First-principles data

## tetragonal Mg2SnTe4 (I-42m)
DD-PBE0 results
calculated Eg (direct): 2.077 eV

## tetragonal MgPb4SSe4 (I4/m), (001) biaxial strain, ε = +0.5%
HSE results
cell volume per atom: 27 Å³ per atom

## rhombohedral ScSiSe3 (R-3)
GLLB-SC results
hole conductivity effective mass (directional harmonic mean): 2.502 m0

## tetragonal Zr5Ir4Co (P4/mmm)
PBEsol+DMFT results
calculated E_gap: 0.0 eV

## Tl2BiO5 (C2/c)
MACE-MPA-0 (machine-learned potential) results
cell volume per atom: 16 Å³ per atom

## tetragonal MgCdRh8Zn4Ge2 (I4/mmm)
GGA-PBEsol results
B0: 190 GPa

## tetragonal InAu2Sb (P4/mmm)
HSE results
calculated E_gap: 0.0 eV

## Ag2In2Te3S (C2)
GGA-PBEsol results
theoretical density: 5.873 g/cm3
nearest-neighbor distance averaged over all atoms: 2.596 Å
length of lattice vector a: 13.77 Å
unit cell dimension b: 6.293 Å
lattice parameter c: 6.243 Å
conventional-cell β: 115.9 °

## monoclinic La4SbP2S (P2/m)
HSE results
enthalpy of formation: -1.9 eV per atom

## orthorhombic calcium bromide chloride (Cmmm)
GW (G₀W₀@PBE) results
calculated E_gap: 7.7 eV

## monoclinic C13H10N4O5 (C2)
SevenNet-l3i5+D3(BJ) (machine-learned potential) results
cell volume per atom: 10 Å³ per atom
lab value: volume 9.89 Å³/atom (120 K, diffraction)

## orthorhombic BaAg2SiO3Se (Cmm2), (100) biaxial strain, ε = +2%
revPBE0 results
calculated Eg (direct): 2.279 eV